Computed values

r²SCAN gives VNO (I41md) an atomic volume of 10.8 Å³/atom.

TM gives B2 RhZn an atomic volume of 13.2 Å³/atom.

evGW0@PBEsol gives zirconia (P4_2/nmc) (biaxial ε∥ = +2%, (100) plane) a calculated min. direct gap of 6.033 eV. Experimentally, ZrO2 (tetragonal, P42/nmc) has a smallest direct gap of 5.87 eV (film, nanostructure, 5 nm layers in Al2O3 nanolaminate, Al2O3 absorption subtracted, optical transmission and reflection).

Tersoff (force field) gives 8H-silicon carbide (-3% strain applied along the [1-100] axis) a ΔE vs. the undeformed cell of 13.30 meV per atom and a σ_uniaxial (tensile > 0) of -13.67 GPa.

PBEsol+DMFT gives ordered W0.5Mo0.5Pt (Pmmm) a calculated band gap Eg of 0.00 eV.

r²SCAN predicts that K2MgSnS4 (I-42m) (on the lattice of K2MgGeS4) (remark: without LO-TO splitting) has a highest-frequency Γ mode without LO–TO splitting of 391 cm⁻¹.

SevenNet-0 (machine-learned potential) gives In3GaAl2Sb6 (Pmm2) a bulk modulus K of 40 GPa.

r2SCANh+SOC predicts that In4P2AsSb (P3m1) (biaxial ε∥ = -3%, (0001) plane) has a calculated band gap Eg of 0.47 eV.

WC predicts that NaLi2AuI4 (I-42m) has a formation enthalpy of -1.12 eV atom⁻¹.

r²SCAN gives Ru3AuAl4 (Pmmm) an atomic volume of 13.7 Å³/atom.

PBEsol gives Mo3Ag (Cmmm) a formation enthalpy of 0.23 eV atom⁻¹.

HSE12s predicts that rutile-type ruthenium dioxide (strained +5.4% in shear between [110] and [001]) has a calculated band gap Eg of 0.00 eV. Measurements on unstrained RuO2 (rutile, P42/mnm) find a band gap of 0 eV (metallic, no gap).

RPA@r2SCAN gives Ti2GeO (R3m) a formation enthalpy of -1.40 eV atom⁻¹.

PBEsol predicts that Ca2SnSe2S (Imm2) (biaxial ε∥ = +0.75%, (001) plane) (remark: doubtful) has a static dielectric constant of 43.5.

r²SCAN gives hexagonal FeGe (P6/mmm) (remark: without LO-TO splitting) a highest-frequency Γ mode without LO–TO splitting of 298 cm⁻¹. As measured, FeGe (cubic B20, P213) has a highest zone-centre phonon of 290 cm⁻¹ (single crystal, far-infrared reflectivity).

r²SCAN gives Ba2CdO3 (Immm) an atomic volume of 18.3 Å³/atom.